First-principles data

At the LAK level, scheelite-type zirconium silicate (remark: doubtful: it includes the strain energy of another functional's geometry) shows a formation energy per atom of -3.4 eV per atom. Experiment gives ZrSiO4 (zircon, I41/amd) a formation enthalpy of -2033.4 kJ/mol. According to vdW-DF-cx, KCd2Ge2As3 (R-3m) has a calculated E_gap of 0.0 eV. At the B1WC level, LuSiNO₂ (#74) shows a calculated E_gap of 3.5 eV. According to mBEEF, ordered Cs₀.₅K₀.₅TiO₆I (#5) has a calculated E_gap of 2.6 eV. At the HSE level, ZrCoGe (#62) (uniaxial [010] strain of +1%) shows an average volume per atom of 15 Å3/atom. According to rVV10, n-decane (C₁₀H₂₂) (pressure: 2 GPa) has an average volume per atom of 6 Å3/atom. Measurements on C10H22 (P-1) at ambient pressure find a volume of 7.93 Å³/atom (150 K, diffraction). At the rev-vdW-DF2 level, Mo2PtS6 (P-3m1) shows a formation energy per atom of -0.6 eV per atom. According to WC, Pd₅Ag₂Cu₂Sn₃ (#44) (uniaxial [001] strain of +2.4%) has an electronic density of states near the Fermi level (within about 0.4 eV) of 0.374 states/eV per atom. At the r²SCAN level, Mn₃NbZn₈ (#156) shows a length of lattice vector a of 4.985 angstrom, a length of lattice vector c of 8.133 angstrom, a ρ of 7.406 g/cm3, a ⟨d_NN⟩ of 2.586 angstrom, a minimum first-shell distance around Mn of 2.834 angstrom and a distance from manganese to the furthest atom in its first coordination sphere of 3.118 angstrom. At the MACE-MPA-0 (machine-learned potential) level, Ta3NbMo2 (I4/mmm) (+1% biaxial strain in the (001) plane) shows an average volume per atom of 17 Å3/atom. At the HSE level, Cr₄VSe₈ (#164) shows a calculated E_gap of 0.0 eV. According to GGA-PBEsol, K2TaBr6 (Fm-3m) has a formation energy per atom of -1.4 eV per atom. According to HSE, Au₃In₃S₃Te₂Se (#8) has a calculated E_gap of 0.0 eV. According to vdW-DF-cx, CuInSn₂O₆ (#146) has an average volume per atom of 13 Å3/atom. At the PBEsol+D3 level, SrN₆ (#11) shows an effective mass of electrons of 2.51 m_0. According to GGA-PBEsol, TaV2MoO6 (R3) (remark: doubtful) has an average volume per atom of 10 Å3/atom. According to r²SCAN, Cu2PbSe2Te (Imm2) has a ρ of 6.605 g/cm3, a ⟨d_NN⟩ of 2.482 angstrom, a length of lattice vector a of 4.148 angstrom, a cell length b of 12.72 angstrom, a length of lattice vector c of 5.907 angstrom and a mean Pb-site bond distance (CN = 4) of 2.868 angstrom. According to r²SCAN, MgO (Fm-3m) has a bulk modulus B of 171 GPa. When it is measured, the bulk modulus is 160 GPa (periclase, isothermal). At the GGA-PBEsol level, GaAlSTeSe (#1) (ordering with P1 symmetry, 36% of pairs unlike) shows an average volume per atom of 26 Å3/atom. At the r²SCAN level, TiSnPt₂S₈ (#12) shows a calculated E_gap of 0.6 eV. According to MACE-MPA-0 (machine-learned potential), Sr₄MgO₅ (#87) has a bulk modulus B of 86 GPa. According to r2SCAN+SOC, ordered Sr₂InAg₃Sn₁.₅Ge₂.₅ (#42) has an electronic density of states near the Fermi level (within about 0.4 eV) of 0.258 states/eV per atom. At the r²SCAN level, MnMoAs₂ (#31) (moments aligned in the same direction) shows a net magnetization of 0.8 μB per atom. According to r²SCAN, Bi5As4Te (Immm) has an average volume per atom of 28 Å3/atom.